In the lab, PdCo (Fm-3m) shows a saturation moment per atom of 1.16 μB (extrapolated to 0 K and infinite field, magnetic induction). Within DFT (PBEsol), PdCo (space group R-3m) is found to have a total magnetic moment per atom of 1.13 Bohr magnetons per atom. Within DFT-LDA, ZrCaSb₂ (space group R-3m) is found to have an electronic DOS in a window of about ±0.2 eV centered on the Fermi energy of 0.246 states/eV per atom and a ⟨vF⟩ of 6.257 10⁵ m/s. Within DFT (PBEsol), Mo2SSe3 (space group P-6m2) is found to have a theoretical band-gap energy of 0.42 eV. In experiments on MoRb2O4 (C2/m), the formation enthalpy is -1493.7 kJ/mol. MoRb₂O₄ (space group Fd-3m) was studied in DFT (PBE), where its E_f equals -2.15 eV per atom. In the lab, unstrained Ag (Fm-3m) shows a band gap of 0 eV (a metal, no gap). Ag (space group R-3m) (+3% uniaxial strain along [1-100], other dimensions held) was studied in SCC-DFTB (tight binding), where its theoretical band-gap energy equals 0.00 eV. In experiments on CdS (F-43m), the volume is 24.81 Å³/atom (diffraction). CdS (space group P6₃mc) was studied in DFT-LDA, where its volume per atom equals 24.1 Å^3/atom. Ge₃S₂Se (space group P-3m1) was studied in optB88-vdW, where its lowest q = 0 optical phonon frequency ν_opt (minus sign if imaginary) equals -108.9 cm-1. Within PW91, Cu₂HfSrSb₄ (space group P4mm) (at a pressure of 4 GPa) is found to have an electronic DOS in a window of about ±0.2 eV centered on the Fermi energy of 0.360 states/eV per atom. NiCoFe₂ (space group Pmmm) was studied in DFT-LDA, where its electronic DOS in a window of about ±0.2 eV centered on the Fermi energy equals 1.512 states/eV per atom, its ⟨vF⟩ equals 2.164 10⁵ m/s, its electron spin polarization in an energy window around EF equals 12.08 % and its max. atomic spin moment ms equals 2.151 Bohr magnetons. AlIn₂PAs₂ (space group P3m1) was studied in DFT (PBE), where its volume per atom equals 26.4 Å^3/atom. Pb3SnNb2O9 (space group P-3m1) (on the lattice of Ba3SnNb2O9) was studied in DFT (PBEsol), where its electron effective mass equals 0.45 m0. AlGa₂In₂As₅ (space group Cm) (uniaxially strained by +0.5% along [001]) was studied in HSE06@PBE, where its theoretical min. direct gap equals 0.865 eV. Within rev-vdW-DF2, W2SeTe3 (space group P3m1) is found to have an a of 3.476 angstrom, a unit-cell edge length c of 13.86 angstrom, a density of 9.503 g cm⁻³ and a mean NN distance of 2.677 angstrom. ScYN₂ (space group P4/mmm) was studied in WC (remark: doubtful), where its G_VRH equals 138.5 GPa, its Hill Young's modulus EH equals 331.2 GPa, its elastic modulus C11 equals 364.2 GPa, its elastic modulus C12 equals 84.50 GPa, its elastic modulus C13 equals 88.87 GPa and its elastic modulus C33 equals 379.2 GPa. Li5Ta3Cr3 (space group Cmcm) was studied in DFT (PBE), where its total magnetic moment per atom equals 0.00 Bohr magnetons per atom. Within DFT (PBEsol), Ca₃SrF₈ (space group Pm-3m) (uniaxially strained by +3% along [111]) is found to have a static relative permittivity of 8.3. In the lab, PbTe (Fm-3m) shows an electronic permittivity of 32.8 (low temperature) and a refractive index of 5.64. Within DFT-LDA, rock-salt PbTe (space group Fm-3m) (remark: doubtful) is found to have an average high-frequency dielectric constant of 28.55 and a zero-frequency electronic refractive index (directional average) of 5.343. Ru₂CrLi (space group Fm-3m) ((001)-plane biaxial strain: -0.5%) was studied in DFT (PBE), where its volume per atom equals 12.3 Å^3/atom. In experiments on unstrained In2Ag (I4/mcm), the volume is 22.17 Å³/atom (diffraction). Within MACE-MPA-0 (machine-learned potential), phi-In₂Ag ((100)-plane biaxial strain: +3.6%) is found to have a volume per atom of 23.9 Å^3/atom. PbZrO3 (space group Pm-3m) (at 5 GPa) was studied in r2SCAN meta-GGA, where its electron effective mass equals 0.28 m0. Within r2SCAN meta-GGA, Ti₂ZrN₃ (space group I4/mmm) ((001)-plane biaxial strain: -1%) is found to have an electronic DOS in a window of about ±0.2 eV centered on the Fermi energy of 0.369 states/eV per atom, an E(ε) − E(0) of 4.347 meV/atom and an average in-plane normal stress (+ tensile, − compressive) of -6.890 GPa. Within optB88-vdW, PbMg₄SiO₈ (space group F-43m) is found to have an electron effective mass of 0.22 m0. Within DFT (PBEsol), Zn₃Mg₃S₅Se (space group P3m1) is found to have a theoretical band-gap energy of 1.75 eV. SnSiO4 (space group P2) was studied in MACE-MPA-0 (machine-learned potential), where its G_VRH equals 19.13 GPa and its Hill Young's modulus EH equals 48.50 GPa.